Au2GeSe3 in Imm2 was studied in AM05, where its cell volume per atom equals 25.5 Å3/atom.
Ni3CuIn2 in P3m1 was studied in GGA-PBEsol, where its cell volume per atom equals 14.3 Å3/atom.
Within HSE06 hybrid DFT, BeCd5S4Te2 in P3m1 is found to have a cell volume per atom of 26.5 Å3/atom.
ordered AlP0.2Sb0.8 in I-4 was studied in GGA-PBEsol, where its cell volume per atom equals 27.3 Å3/atom.
Within HSE06 hybrid DFT, Ba2CoPtN in P4/mmm (at 2 GPa) is found to have a cell volume per atom of 22.6 Å3/atom.
Within SCAN, Pd2AuAgSn4 in P-3m1 is found to have a cell volume per atom of 20.9 Å3/atom.
Sc2MnAgC in P4/mmm was studied in GGA-PBEsol (remark: not the ground state), where its cell volume per atom equals 15.3 Å3/atom.
C2H10N2S5 in P2_12_12 was studied in rVV10, where its cell volume per atom equals 13.4 Å3/atom.
La2Ti2HfZrPt4 in C222 was studied in rev-vdW-DF2, where its cell volume per atom equals 21.9 Å3/atom.
PdNi6Ag3Sn2 in P-3m1 was studied in GGA-PBEsol, where its cell volume per atom equals 13.7 Å3/atom.
In experiments on C2H7N3O2 (P-1) at ambient pressure, the volume is 7.98 Å³/atom (293 K, diffraction). Within PET-OMat-S+D3(BJ) (machine-learned potential), C2H7N3O2 in P-1 (at 2 GPa) is found to have a cell volume per atom of 7.3 Å3/atom.
Ru9Al in P-6m2 (-1.5% biaxial strain in the (11-20) plane) was studied in r2SCAN meta-GGA, where its cell volume per atom equals 13.3 Å3/atom.
Ru4IrCoSi2 in P-4m2 was studied in HSE06 hybrid DFT (remark: doubtful), where its cell volume per atom equals 13.3 Å3/atom.
Ti4MoAl3 in P4/mmm was studied in r2SCAN-L, where its cell volume per atom equals 15.9 Å3/atom.
Within HSE06+D3(BJ), Mo3S2Te4 in P3m1 is found to have a cell volume per atom of 21.2 Å3/atom.
NbCo3Si4 in R3 was studied in PET-OMat-S (machine-learned potential), where its cell volume per atom equals 12.6 Å3/atom.
Sc4RuCu2Zn in R-3m was studied in r2SCAN+rVV10, where its cell volume per atom equals 17.0 Å3/atom.
Within BEEF-vdW, CuAgHgSnTe4 in I-4 is found to have a cell volume per atom of 34.1 Å3/atom.
Hf4NbCN4 in R3m was studied in MACE-MPA-0 (machine-learned potential), where its cell volume per atom equals 11.7 Å3/atom.
Hf7AlC2N2 in Pmm2 was studied in r2SCAN meta-GGA, where its cell volume per atom equals 15.2 Å3/atom.
TaHfC2 in C2/m was studied in GGA-PBEsol, where its cell volume per atom equals 11.5 Å3/atom.
In experiments on TaPd3 (I4/mmm) at ambient pressure, the volume is 15.01 Å³/atom (diffraction). TiAl3-type TaPd3 (at 5 GPa) was studied in PET-OMAD-S (machine-learned potential), where its cell volume per atom equals 14.6 Å3/atom.
Co3Ge in Cmcm (spins ferromagnetic) was studied in GGA-PBEsol, where its cell volume per atom equals 10.9 Å3/atom.
Within r2SCAN+rVV10, Ir2PtAl3 in Cmmm is found to have a cell volume per atom of 13.7 Å3/atom.
Mn4FePt3 in Pmmm was studied in SevenNet-l3i5 (machine-learned potential) (remark: doubtful: it relaxed to a cell whose proportions differ from the given one's by over 8%), where its cell volume per atom equals 14.3 Å3/atom.
LaRuGa3 in I4mm was studied in r2SCAN meta-GGA, where its cell volume per atom equals 19.7 Å3/atom.
Within GGA-PBEsol, BaNiPb2 in Cmcm (+0.5% uniaxial strain along [100]) is found to have a cell volume per atom of 27.4 Å3/atom.
Mo4S2Se5Te in P3m1 was studied in DFT-LDA, where its cell volume per atom equals 19.5 Å3/atom.
Co3Rh5 in P4/mmm was studied in GGA-PBEsol, where its cell volume per atom equals 12.4 Å3/atom.
Within SevenNet-l3i5 (machine-learned potential), Ir5Ni in Cmmm is found to have a cell volume per atom of 14.0 Å3/atom.
LiAgCrO4 in I-4 was studied in HSE06 hybrid DFT, where its cell volume per atom equals 15.0 Å3/atom.
Within SevenNet-0 (machine-learned potential), Au2InBi2 in P2_1/m (+1.6% biaxial strain in the (100) plane) (remark: doubtful: it relaxed to a cell whose proportions differ from the given one's by over 8%) is found to have a cell volume per atom of 27.1 Å3/atom.